Within HISS+SOC, orthorhombic TiO₂ (space group Pnma) is found to have a theoretical electronic band gap of 4.82 eV. When TiO2 (anatase, I41/amd) is measured, the band gap is 3.2 eV. Within HSE, orthorhombic ScIrGa₂ (space group Cmcm) (at 3 GPa) is found to have a mean atomic volume of 16.4 Å³ per atom. Within r²SCAN, tetragonal MnFe₂Ni (space group I4/mmm) (+1% biaxial strain in the (001) plane) (remark: doubtful: it relaxed to a cell whose proportions differ from the given one's by over 8%) is found to have a lowest zone-centre optic mode frequency (negative when imaginary) of 175.0 cm-1. cubic LaAlCl₆ (space group Fm3̄m) was studied in PET-MAD-S 1.6 (machine-learned potential), where its v_L (polycrystal) equals 5.113 km s⁻¹, its transverse sound velocity v_t of the polycrystalline aggregate equals 2.456 km s⁻¹ and its Debye temperature (elastic) equals 256.0 K. Within LDA (VWN), cubic MgZnSi (space group F4̄3m) (on the lattice of MgZnGa) is found to have a near-Fermi-level density of states (DOS, window half-width ≈ 0.2 eV) of 0.194 states/eV per atom and a Fermi-surface average of v_F of 7.898 10⁵ m/s. Within SG4, tetragonal MgSc₂Sn (space group P4/mmm) is found to have a mean atomic volume of 21.7 Å³ per atom. Within PET-MAD-S 1.6+D3(BJ) (machine-learned potential), rhombohedral Ga₃AlBP₅ (space group R3m) is found to have a lowest zone-centre optic mode frequency (negative when imaginary) of 64.46 cm-1. tetragonal MgLiN (space group P4₂/mmc) was studied in HSE, where its theoretical lowest direct bandgap equals 2.061 eV. When MgLiN (alloy, Fm-3m) is measured, the band gap is 3.3 eV. cubic CrPt₃ (space group Pm3̄m) (on the lattice of CrAu3) was studied in rVV10, where its near-Fermi-level density of states (DOS, window half-width ≈ 0.2 eV) equals 1.707 states/eV per atom, its Fermi-surface average of v_F equals 2.405 10⁵ m/s, its spin polarisation in the vicinity of the Fermi level equals 52.10 % and its maximum spin magnetic moment on a single atom equals 3.216 Bohr magnetons. Experimentally, unstrained CrPt3 (Pm-3m) has an ordered moment of 2.88 μB (for Cr, polarized neutron diffraction). Within GGA-PBEsol, Ti6MoSn (space group Pm-3) is found to have a mean atomic volume of 16.7 Å³ per atom. trigonal HfSnSe₄ (space group P3̄m1) (1 + 1 superlattice) was studied in rVV10 (remark: doubtful: two programs disagree under rVV10), where its lattice thermal conductivity (κ_xx + κ_yy + κ_zz)/3 at 300 K equals 4.954 W/m-K, its lattice thermal conductivity in the c direction at 300 K equals 1.138 W/m-K and its average lattice thermal conductivity of the isotopically pure crystal at 300 K equals 5.022 W/m-K. monoclinic Cs₂LaBiS₄ (space group P2/m) was studied in r²SCAN, where its crystallographic density D_x equals 4.843 g/cm3, its mean nearest-neighbour distance equals 3.040 Å, its lattice parameter a equals 7.377 Å, its b equals 4.267 Å, its unit-cell edge length c equals 8.448 Å and its lattice angle β of the conventional cell equals 106.9 °. h-BN (space group P6₃/mmc) was studied in r²SCAN0, where its theoretical lowest direct bandgap equals 7.109 eV. In the lab, BN (hexagonal (layered), P63/mmc) shows a smallest direct gap of 6.42 eV (film, 300 K, photocurrent excitation spectroscopy). orthorhombic SnSe₂ (space group Fdd2) was studied in SG4, where its E_form equals -0.28 eV/atom. Measurements on SnSe2 (P-3m1) find a formation enthalpy of -124.7 kJ/mol (298 K). wurtzite BAs (at 12 GPa) was studied in PET-OMAD-S+D3(BJ) (machine-learned potential), where its lattice thermal conductivity (κ_xx + κ_yy + κ_zz)/3 at 300 K equals 568.3 W/m-K, its phonon thermal conductivity κ_ph in the plane normal to c at 300 K equals 582.9 W/m-K, its lattice thermal conductivity in the c direction at 300 K equals 539.2 W/m-K and its average lattice thermal conductivity of the isotopically pure crystal at 300 K equals 600.6 W/m-K. Experiment gives BAs (zincblende, F-43m) a thermal conductivity of 1000 W/(m K) (single crystal, grown by chemical vapor transport). Experiment gives BAs (zincblende, F-43m) at ambient pressure a thermal conductivity of 1160 W/(m K) (single crystal, 298 K, natural boron, highest of many spots, time-domain thermoreflectance) and a thermal conductivity of 1300 W/(m K) (single crystal, 298 K). Within LDA, orthorhombic GaAsO₄ (space group C222₁) is found to have a theoretical lowest direct bandgap of 3.432 eV.